When Cu2ReMoO6 (space group R-3) is calculated with DFT (PBE), the mean density of states in a window of roughly ±0.2 eV centred on E_F is 0.557 states/eV per atom.

When NaGaOS (space group P3m1) is calculated with DFT (PBEsol), the mean density of states in a window of roughly ±0.2 eV centred on E_F is 0.307 states/eV per atom.

When CuGe2 (space group Fmmm) is calculated with PET-OMat-S (machine-learned potential), the E_form is 0.13 eV/atom.

When Co3PtPdNi (space group Pmm2) is calculated with EAM (force field), the lowest zone-center optical phonon frequency (negative if imaginary) is 65.78 cm^-1.

We ran DFT (PBEsol) on ordered Ba0.5Ca0.5SnO3 (space group P4/mmm) (remark: doubtful: it includes the strain energy of another functional's geometry) and found that its E_form is -2.24 eV/atom.

When WMoS2Se2 (space group P3m1) (+1.5% biaxial strain in the (0001) plane, other dimensions held) is calculated with r2SCAN+rVV10 (remark: doubtful: it includes the strain energy of another functional's geometry), the E(ε) − E(0) is -1.580 meV per atom.

We ran PET-MAD-S 1.6 (machine-learned potential) on ordered Cd0.25Zn0.75F2 (space group C2/m) and found that its bulk modulus K is 94 GPa.

In the lab, unstrained CdSeO3 (Pnma) shows a volume of 13.43 Å³/atom (298 K, diffraction). When CdSeO3 (space group Pnma) (+1.6% biaxial strain in the (010) plane) is calculated with PET-OMAD-S (machine-learned potential), the atomic volume is 13.6 Å3/atom.

When MgGeN2 (Pna21) is measured, the band gap is 4.28 eV (film, optical transmittance). When wurtzite-derived MgGeN2 (-1% biaxial strain in the (001) plane) is calculated with HSE06@PBE, the calculated bandgap is 4.45 eV.

When SmS (space group Fm-3m) (-1% uniaxial strain along [110]) is calculated with WC, the mean density of states in a window of roughly ±0.2 eV centred on E_F is 3.874 states/eV per atom, the mean carrier speed at the Fermi energy is 0.542 10⁵ m/s, the spin polarization near E_F is 95.54 % and the highest spin magnetic moment among all atomic sites is 5.626 μ_B.

We ran PET-OMAD-S (machine-learned potential) on TaW3Si8 (space group Cmmm) (remark: without LO-TO splitting) and found that its ω_max(Γ) is 405 cm^-1.

When Pd3Cu3Si2 (space group Pmmm) is calculated with SevenNet-l3i5 (machine-learned potential), the isotropic shear modulus μ (Hill approximation) is 29.51 GPa and the Hill-averaged Young's modulus is 83.27 GPa.

When Sr2CrWO6 (space group Fm-3m) is calculated with WC, the net magnetization is 0.20 μ_B/atom.

When BaMnO2 (space group R-3m) is calculated with DFT (PBE), the crystal density is 5.857 g/cc, the average nearest-neighbor distance is 2.445 Å, the a-axis lattice constant is 3.575 Å, the c is 17.24 Å and the average distance from the Ba site to its 6 nearest neighbors is 2.687 Å.

When unstrained Al2SiO5 (P-1) is measured, the volume is 9.13 Å³/atom (diffraction). When kyanite (Al2SiO5) (+3% uniaxial strain along [001]) is calculated with DFT (r2SCAN), the atomic volume is 9.3 Å3/atom.

When GaAlO3 (space group R32) (R32 order with 88% unlike pairs) is calculated with DFT (PBEsol), the crystal density is 5.252 g/cc, the average nearest-neighbor distance is 1.888 Å, the a-axis lattice constant is 4.893 Å and the c is 26.48 Å.

When a free-standing 2D crystal of TaNb2S6 is calculated with DFT (PBEsol), the workfunction is 5.42 eV.

In experiments on Ta (Im-3m), the bulk modulus is 200 GPa (298 K, isothermal). When Ta (space group Im-3m) is calculated with DFT (PBE), the bulk modulus K is 197 GPa.

When ordered Sn0.75Ge0.25O2 (space group P2/m) is calculated with rigid-ion Morse (force field), the isotropic shear modulus μ (Hill approximation) is 123.3 GPa, the Hill-averaged Young's modulus is 313.6 GPa, the VRH Poisson's ratio is 0.271, the longitudinal sound velocity v_l (polycrystalline) is 7.592 km s⁻¹, the v_t (polycrystal) is 4.253 km s⁻¹ and the Debye temperature derived from elastic moduli is 628.0 K.

We ran RPBE on Ti2IrNiSi2 (space group P21/m) and found that its mean density of states in a window of roughly ±0.4 eV centred on E_F is 0.672 states/eV per atom.

We ran MACE-MPA-0 (machine-learned potential) on Nd2GaScO6 (space group P4/mmm) (at 10 GPa) and found that its atomic volume is 11.9 Å3/atom.

We ran PET-OMat-S (machine-learned potential) on Fe2CoCu (space group Pmmm) (remark: without LO-TO splitting) and found that its ω_max(Γ) is 279 cm^-1.

When CsSbP2O8 (space group P-3) is calculated with GW (G0W0 from PBE), the calculated bandgap is 5.99 eV.

Experiment gives V2O5 (Pmmn) a smallest direct gap of 2.3 eV (powder, diffuse reflectance). When beta-V2O5 is calculated with PBE+rVV10L, the calculated E_g^dir is 1.758 eV.